Computed values

| formula | space group | case | theory | remark | result | experimental value |
|---|---|---|---|---|---|---|
| BiFeMn | P-62m | - | DFT-r2SCAN | - | heat of formation 0.5 eV per atom | - |
| Cu3TeS3Cl | R3m | - | DFT-PBE | doubtful | hole effective mass (harmonic mean over directions) 0.963 m₀ | - |
| ZrHfO4 | P-4m2 | (001) biaxial strain, ε = -0.75% | DFT-PBE | - | energy relative to the unstrained structure 2.257 meV/atom; avg. in-plane stress (+ = tension) -4.313 GPa | - |
| Ag2HgI4 | I-4 | +2.4% biaxial strain in the (001) plane | DFT-PBEsol | - | ε⊥ (normal to the (001) plane) -3.094 % | - |
| siderite (FeCO3) | - | - | PET-OMat-S (machine-learned potential) | - | cell volume per atom 10 Å³/atom | volume 9.75 Å³/atom (diffraction) |
| Mg5S4Se | Imm2 | - | TPSS | doubtful: it includes the strain energy of another functional's geometry | heat of formation -1.5 eV per atom | - |
| Ti2ZrO6 | C222 | - | MACE-MPA-0 (machine-learned potential) | - | cell volume per atom 22 Å³/atom | - |
| Cd3SeTe2 | P3m1 | - | PBE+D3(BJ) | - | heat of formation -0.4 eV per atom | - |
| In5P2As3 | Cm | - | PET-OMat-S (machine-learned potential) | - | frequency of the lowest Γ-point optical mode (negative values denote imaginary frequencies) 48.92 1/cm | - |
| AlInO3 | R3c | - | DFT-r2SCAN | - | hole effective mass (harmonic mean over directions) 2.753 m₀ | - |
| 4H-ZnS | - | +3% biaxial (0001) strain at constant perpendicular cell length | DFT-r2SCAN | - | hole effective mass (harmonic mean over directions) 0.441 m₀; avg. in-plane stress (+ = tension) 5.045 GPa | unstrained ZnS (wurtzite, P63mc): hole mass 0.6 m_e |
| NbGe2 | Cmcm | - | PET-OMAD-S (machine-learned potential) | without LO-TO splitting | highest Γ-point phonon frequency 251 1/cm | - |
| PtZrGe2Si2 | C2 | - | r2SCAN+rVV10 | - | heat of formation -0.1 eV per atom | - |
| AlScN2 | R-3m | (10-10) biaxial strain, ε = -0.5% | rev-vdW-DF2 | doubtful | electron effective mass 0.36 m₀ | - |
| Lu3ZrS4 | Pm-3m | - | PET-OMAD-S (machine-learned potential) | - | heat of formation -1.7 eV per atom | - |
| Zr3HfS8 | R-3m | - | PET-OMat-S (machine-learned potential) | - | cell volume per atom 19 Å³/atom | - |
| AlGaInSb3 | Cm | - | PBE0@PBE | - | computed Eg^dir 1.560 eV | - |
| GeBr4 | P21/c | at 1 GPa | r2SCAN+D3(BJ) | doubtful | hole effective mass (harmonic mean over directions) 1.926 m₀ | - |
| AgAlSSe | R3m | - | DFT-HSE06 | - | computed band gap 0.5 eV | - |
| ferruccite (NaBF4) | Cmcm | +1% biaxial strain in the (001) plane | DFT-PBE | - | energy relative to the unstrained structure -0.113 meV/atom; avg. in-plane stress (+ = tension) 0.483 GPa | - |
| Hf3SrBa2O9 | Pmm2 | - | MACE-MPA-0 (machine-learned potential) | - | GH 96.08 GPa; modulus of elasticity (Hill average) 239.9 GPa; Poisson's ratio from the Hill-averaged bulk and shear moduli 0.248; polycrystalline longitudinal sound velocity 6.036 km/s; transverse sound velocity vt of the polycrystalline aggregate 3.493 km/s; θD^el 471.8 K | - |
| Zr2Ni | I4/mcm | -2.4% biaxial strain in the (001) plane | PET-OMat-S (machine-learned potential) | - | cell volume per atom 18 Å³/atom | unstrained Zr2Ni (I4/mcm): volume 18.47 Å³/atom (diffraction) |
| Al | - | - | DFT-PBE | - | B0 82 GPa | bulk modulus 70 GPa |
| GeSi7 | Pm | +1.2% [001] uniaxial strain | AM05 | doubtful: the gap is so narrow that the bands may be crossed or inverted | computed Eg^dir 0.380 eV | - |